Calculated properties

When a sheet of PtSe2Br2 [C2/m] (2 layers) is calculated with r2SCAN+D3(BJ), the calculated smallest direct gap is 1.165 eV.
We ran HSE06 hybrid DFT on the (110) surface plane of monoclinic Ta2SnO6 [C2/m, #12] (film thickness 14.1 Å) (remark: doubtful: the cells may differ in a second way, such as a distortion that only some of them made, so their differences needn't come from the stated change) and found that its calculated smallest direct gap is 3.659 eV.
When a (110)-oriented film of MgF2 (roughly 10 Å in thickness, outermost F sites occupied by Br) is calculated with GW (G0W0@PBEsol), the calculated smallest direct gap is 4.464 eV.
When orthorhombic Rb2CdFCl3 [Immm, #71] is calculated with HSE06 hybrid DFT, the calculated smallest direct gap is 5.256 eV.
We ran HSE06 hybrid DFT on the (010) surface plane of monoclinic In2B2PAs3 [Cm, #8] (film thickness 5.6 Å) and found that its calculated smallest direct gap is 0.673 eV.
We ran HSE12 on a two-dimensional (2D) nanosheet of monoclinic ordered InSe0.75S0.25 [Pm, #6] (2L) and found that its calculated smallest direct gap is 2.235 eV.
We ran DFT (PBEsol) on the (11-20) surface plane of rhombohedral ordered Cd0.5Zn0.5Se [R3m, #160] (film thickness 4.1 Å) and found that its calculated smallest direct gap is 2.075 eV. Experimentally, bulk Cd0.5Zn0.5Se (alloy, F-43m) has a band gap of 2.1 eV (experimental value quoted from Adachi's 2009 compilation).
When ScI3 [R-3] is calculated with HSE06+D3, the calculated smallest direct gap is 3.397 eV.
We ran OFR2 on monoclinic RbBS3 [P2_1/c, #14] and found that its calculated smallest direct gap is 2.557 eV.
We ran HSE06 hybrid DFT on the (10-10) surface plane of rhombohedral GaF3 [R-3c, #167] (film thickness 4.3 Å) (remark: doubtful: the cells may differ in a second way, such as a distortion that only some of them made, so their differences needn't come from the stated change) and found that its calculated smallest direct gap is 7.152 eV. Experimentally, bulk GaF3 (rhombohedral, R-3c) has a band gap of 9.6 eV.
When the (11-20) surface plane of trigonal MgCd2Se2Te [P3m1, #156] (film thickness 8.7 Å) is calculated with HSEsol, the calculated smallest direct gap is 2.388 eV.
We ran HSE06 hybrid DFT on the (11-20) surface plane of trigonal Ga4NP3 [P3m1, #156] (film thickness 3.7 Å) and found that its calculated smallest direct gap is 3.264 eV.
When the (110) surface plane of monoclinic Rb2TeO2F4 [C2/m, #12] (film thickness 5.2 Å) is calculated with HSE06 hybrid DFT, the calculated smallest direct gap is 5.286 eV.
When monoclinic BaSF [C2/m, #12] is calculated with HSE06 hybrid DFT, the calculated smallest direct gap is 3.690 eV. Experimentally, BaSF (C2/m) has a band gap of 2.7 eV (optical reflectance).
We ran HSEsol on a (110)-oriented film of Al2Se3 (roughly 7 Å in thickness, outermost Se sites occupied by Te) and found that its calculated smallest direct gap is 2.567 eV.
When a two-dimensional (2D) nanosheet of orthorhombic WSeTe [Pmmn, #59] (layer count 1) is calculated with HISS, the calculated smallest direct gap is 1.707 eV.
We ran HISS on a two-dimensional (2D) nanosheet of rhombohedral Bi2PoSe2 [R3m, #160] (layer count 1) and found that its calculated smallest direct gap is 1.521 eV and its hole mass (harmonic mean over directions) is 0.403 m_e.
We ran HSE06 hybrid DFT on the (010) surface of MgCdZnTe3 [Imm2] (8.9 Å film) and found that its calculated smallest direct gap is 2.628 eV.
When the (100) surface of CdHg2Te3 [I-4m2] (4.6 Å film) is calculated with DFT (PBEsol), the calculated smallest direct gap is 1.410 eV.
When monoclinic Mo2SSe2Te [Cm, #8] is calculated with mTASK, the calculated smallest direct gap is 1.496 eV.
When the (010) surface of SrSbS2I [P21/m] (13.1 Å film) is calculated with HSE06 hybrid DFT, the calculated smallest direct gap is 2.743 eV.
When a two-dimensional (2D) nanosheet of monoclinic SnZrBr6 [C2/m, #12] (layer count 1) is calculated with HISS+SOC, the calculated smallest direct gap is 3.019 eV and the hole mass (harmonic mean over directions) is 0.291 m_e.
We ran HISS on tetragonal PbCdZn2Se4 [I-4, #82] and found that its calculated smallest direct gap is 2.807 eV.
When the (11-20) surface of GaAlSe3 [R3c] (6.4 Å film) is calculated with GW (G0W0@r2SCAN) (remark: doubtful: the cells may differ in a second way, such as a distortion that only some of them made, so their differences needn't come from the stated change), the calculated smallest direct gap is 2.363 eV.
When the (010) surface plane of orthorhombic Cs2PdBi2 [Cmcm, #63] (film thickness 7.6 Å) is calculated with HSE12, the calculated smallest direct gap is 1.428 eV.
We ran DFT (PBEsol) on monoclinic Cd5S2Se2Te [Cm, #8] and found that its calculated smallest direct gap is 0.307 eV.
We ran HISS on the (311) surface plane of cubic CaF2 (film thickness 11.5 Å) and found that its calculated smallest direct gap is 8.547 eV. As measured, bulk CaF2 (fluorite, Fm-3m) has a smallest direct gap of 11.7 eV (single crystal, Γ15-Γ1 interband transition, above exciton peak, reflection spectra).
We ran HSE06 hybrid DFT on a (010)-oriented film of ordered Mg0.5Cd0.5S (film thickness ~13 Å) and found that its calculated smallest direct gap is 2.277 eV.
We ran N12 on the (11-20) surface plane of rhombohedral CdAlSbS [R3m, #160] (film thickness 8.5 Å) and found that its calculated smallest direct gap is 1.454 eV.
When the (001) surface plane of monoclinic Li3Ba2TaN4 [C2/c, #15] (film thickness 14.4 Å) is calculated with DFT (PBEsol), the calculated smallest direct gap is 1.725 eV.
When the (001) surface of LaSeO3F [P21/m] (13.4 Å film) is calculated with HISS, the calculated smallest direct gap is 6.270 eV.
When the (101) surface plane of tetragonal Rb2TeAt6 [I4/m, #87] (film thickness 13.5 Å) is calculated with HSE06 hybrid DFT, the calculated smallest direct gap is 1.839 eV.